First-principles data

* monoclinic TiNbO4 (Pc, monoclinic): MACE-MPA-0 (machine-learned potential) V/N 10.3 Å3/atom
* SiSe2 (P6222): PBEsol V/N 31.4 Å3/atom; vs experiment: SiSe2 (Ibam): volume 28.28 Å³/atom (diffraction)
* romarchite (SnO), -3% biaxial strain in the (001) plane: LDA V/N 16.0 Å3/atom; vs experiment: unstrained SnO (P4/nmm): volume 17.46 Å³/atom (diffraction)
* orthorhombic Pb2Cd2AgAu (F222, orthorhombic): PBE V/N 24.4 Å3/atom
* rhombohedral W3Nb (R-3m, rhombohedral): PBEsol V/N 16.5 Å3/atom
* orthorhombic PdBa2O3 (Immm, orthorhombic), +3% biaxial strain in the (001) plane: PBEsol V/N 18.0 Å3/atom; vs experiment: unstrained PdBa2O3 (Immm): volume 17.39 Å³/atom (diffraction)
* orthorhombic Ru3VZr2Si3 (Amm2, orthorhombic), -4.5% uniaxial strain along [100]: PBEsol V/N 14.6 Å3/atom
* Au, at 8 GPa: PBE V/N 17.1 Å3/atom; vs experiment: Au (Fm-3m) at ambient pressure: volume 16.96 Å³/atom (diffraction)
* trigonal HfMgCu2O4 (P-3m1, trigonal): MACE-MPA-0 (machine-learned potential) V/N 13.2 Å3/atom
* trigonal HgCdTe2 (P3m1, trigonal): vdW-DF-cx V/N 35.0 Å3/atom
* tetragonal WTiO5 (I4mm, tetragonal), at 1.5 GPa: PET-MAD-S 1.6+D3(BJ) (machine-learned potential) V/N 16.9 Å3/atom
* monoclinic NiFeBP (Pm, monoclinic), at 2 GPa: PBEsol V/N 9.4 Å3/atom